Simulation summary

forsterite (Mg2SiO4) (space group Pnma), at 7.5 GPa by DFT (r2SCAN) -> maximum first-shell bond length around magnesium 2.157 Å, dilatation ΔV/V -4.938 %
KAlSTe (space group Pmm2, #25), external pressure of 1.5 GPa by DFT (r2SCAN) -> maximum first-shell bond length around potassium 3.314 Å, dilatation ΔV/V -4.088 %
RuAl2 (space group I4/mmm, #139) by SevenNet-0 (machine-learned potential) -> E_f -0.7 eV per atom
ordered Zr0.5Ti0.5N (space group C2/m, #12) by DFT-PBE -> minimum nearest-neighbour distance for Ti 2.130 Å
PbSb2Te4, 2D slab by PET-MAD-S 1.6 (machine-learned potential) -> lowest optical phonon frequency at Γ (imaginary shown as negative) 29.56 cm^-1
PbCdSeTe (space group R3m, #160) by DFT (r2SCAN) -> V/N 29 Å3/atom
WMo6C7 (space group Cm, #8), under biaxial strain of -2% in the (100) plane by revPBE -> theoretical E_gap 0.0 eV
1T-hafnium(IV) sulfide, +3.38% shear deformation between [1-100] and [11-20] by GW (G0W0@PBE) -> theoretical direct gap Eg,dir 2.807 eV
ZrTiGe2Si2 (space group F222, #22), under biaxial strain of -0.75% in the (001) plane by DFT-PBEsol -> theoretical E_gap 0.0 eV
LaBiV2O8 (space group I-4m2, #119) by PBE+U -> highest spin moment of any atom 0.000 Bohr magnetons
ScGe2SbSe5 (space group P3m1, #156) by DFT (LDA) -> electron effective mass m* 0.58 m_e
HfZr2N3 (space group P-3m1, #164) by PET-OMat-S (machine-learned potential) -> E_f -1.8 eV per atom
Ta4RuAl11 (space group C222, #21) by LAK -> DOS within ~0.4 eV of EF 0.366 states/eV per atom
beta-lithium aluminide (space group Fd-3m, #227) by DFT (r2SCAN) -> DOS within ~0.2 eV of EF 0.138 states/eV per atom
M'-YTaO4 (space group P2/c), +2% biaxial strain in the (010) plane by DFT (LDA) (remark: doubtful: the result may have an error that comes from the set-up or the analysis) -> electron effective mass m* 1.75 m_e
PdHgP4 (space group Pc, #7) by HSEsol -> theoretical E_gap 0.9 eV
Ca2O (space group R-3m, #166) by vdW-DF-cx -> lowest optical phonon frequency at Γ (imaginary shown as negative) 129.2 cm^-1
ordered NiGe0.25Si0.75 (space group R3, #146) by MACE-MPA-0 (machine-learned potential) -> compression modulus 174 GPa
SnGeSiN4 (space group Pm) by DFT-PBE (remark: doubtful) -> E_f -0.2 eV per atom
ordered Mg0.5Zn0.5O (space group Imma, #74) by DFT-PBEsol -> configurational energy (R-3m ordering taken as zero) -2.038 meV per atom
Na6AsPSe8 (space group P-4, #81), under biaxial strain of -1.5% in the (001) plane by HSE06@PBE -> theoretical E_gap 1.5 eV
Rb2PtC2 (space group P-3m1, #164), using the Cs2PtC2 cell parameters by CHGNet 0.3.0 (machine-learned potential) (remark: without LO-TO splitting) -> maximum zone-center phonon frequency (no LO-TO splitting) 1742 cm^-1 [measured: unstrained Rb2PtC2 (P-3m1): highest zone-centre phonon 1833 cm⁻¹ (powder, Raman)]
BaPtGe (space group P-6m2) by DFT-PBEsol -> DOS within ~0.2 eV of EF 0.852 states/eV per atom, direction-averaged Drude plasma frequency 4.087 eV, unscreened plasma energy in the basal plane 4.703 eV, intraband plasma frequency ωp (E ∥ c) 2.426 eV, ⟨ρλ⟩ (orientational average) 15.91 10⁻¹⁶ Ω m², ρλ figure of merit for basal-plane transport 13.78 10⁻¹⁶ Ω m²
Ba2TiVO6 (space group P4/mmm), +2% uniaxial strain along [001] by DFT (r2SCAN) -> cell length a 3.937 Å, c 8.129 Å, density 6.186 g/cc, ⟨dNN⟩ 2.141 Å, minimum distance from V to its nearest neighbors 1.969 Å, maximum first-shell bond length around vanadium 2.016 Å
Al3PAs2 (space group Imm2, #44) by DFT-PBEsol (remark: doubtful) -> electron effective mass m* 0.31 m_e
Bi3SbS6 (space group R-3m, #166) by PBE+D3(BJ) -> hole eff. mass (directional harmonic avg.) 0.357 m_e, VRH shear modulus G 24.01 GPa, Hill-averaged Young's modulus 59.34 GPa, elastic constant C11 96.65 GPa, elastic constant C12 27.36 GPa
orthorhombic nickel monosilicide (space group Pnma, #62), under uniaxial strain of -1% in the [010] direction by DFT-PBE -> DOS within ~0.2 eV of EF 0.251 states/eV per atom
TiNb2MoCo8 (space group P-4m2), +2% biaxial strain in the (100) plane by DFT-PBE (remark: doubtful) -> strain energy per atom 10.44 meV per atom
SnCSi6 (space group R3m) by MACE-MPA-0 (machine-learned potential) -> VRH shear modulus G 28.54 GPa, Hill-averaged Young's modulus 75.83 GPa, elastic constant C11 107.8 GPa, elastic constant C12 46.82 GPa, elastic constant C13 56.56 GPa, elastic constant C33 133.1 GPa
ordered GaAs0.25Sb0.75 (space group Amm2, #38), under uniaxial strain of +1% in the [010] direction by SevenNet-0+D3(BJ) (machine-learned potential) -> V/N 27 Å3/atom
HgTe (space group P3221), -0.5% biaxial strain in the (0001) plane by DFT-PBE (remark: doubtful) -> one-third of the trace of the high-frequency dielectric tensor 14.48, long-wavelength refractive index n∞ averaged over polarisation directions 3.805 [measured: unstrained HgTe (F-43m): refractive index 3.7; unstrained HgTe (zincblende, F-43m): electronic permittivity 15 (300 K)]
YScAlN3 (space group C2/m, #12) by PET-OMAD-S (machine-learned potential) -> VRH shear modulus G 129.2 GPa, Hill-averaged Young's modulus 310.5 GPa, Poisson's ratio (Hill) 0.202, longitudinal acoustic velocity (polycrystalline average) 8.432 km s⁻¹, polycrystalline shear wave velocity 5.155 km s⁻¹, Debye temperature from elastic constants 749.7 K